First-principles data

In experiments on undoped SiO2 (P42/mnm), the optical gap is 8.75 eV (single crystal, 290 K, optical absorption threshold). With PBE0@PBE, we obtain for a neutral vacancy on the oxygen sublattice (V_O) in rutile-type SiO2 (supercell size: 24 atoms) a computed widest band gap in the vicinity of the Fermi level of 5.657 eV and a computed E_gap (HOMO-LUMO) of 5.657 eV.
With PBEsol, we obtain for substitutional nitrogen on the oxygen site (N_O) in spinel CdGa2O4 in No. 227 (3.12% N substitution) a lattice constant a of 8.643 Å, a ⟨d⟩ from the doped site to its 4 NNs of 2.035 Å and a ΔV/V (per-atom volumes) of 0.203 %.
Calculations on NbMoN2 in No. 187 with PBE (remark: doubtful: it includes the strain energy of another functional's geometry) yield a formation energy from the elements of -0.73 eV/atom.
With HSE06@PBE, we obtain for a freestanding sheet of Sb4S5Se in No. 8 (layer count 1) a computed electronic band gap of 1.17 eV.
With PBEsol, we obtain for the (101) surface of θ-Al2Cu in I4/mcm (3.7 Å film) an electron work function of 4.51 eV.
With PBEsol+D3, we obtain for the (10-10) surface plane of MgZnO2 in No. 166 (4.3 Å thick layer) an electron affinity χ of 2.78 eV.
Calculations on the (0 1 0) surface plane of BaSr4O5 in No. 71 (10.4 Å thick layer) with PBE (remark: doubtful: it includes the strain energy of another functional's geometry) yield a surface formation energy of 0.40 J/m2.
Calculations on a freestanding sheet of Janus SnSSe (thickness of 2 layers) with r²SCAN+D3(BJ) (remark: doubtful) yield an electron affinity χ of 5.55 eV.
With PBE, we obtain for the (1 1 0) surface plane of rock salt CsF in No. 225 (8.5 Å thick layer) a computed lowest direct bandgap of 4.575 eV.
Calculations on TaMo5 in P4/mmm with MACE-MPA-0 (machine-learned potential) yield a mean atomic volume of 16.1 Å3/atom.
Calculations on ZrTi3Co4Sb4 in No. 215 with PET-OMat-S (machine-learned potential) yield a polycrystalline shear wave velocity of 3.140 km s⁻¹ and a Debye temperature (elastic) of 400.0 K.
With PBEsol, we obtain for Zn6Se3Te2S in P1 a CBM effective mass of 0.07 mₑ.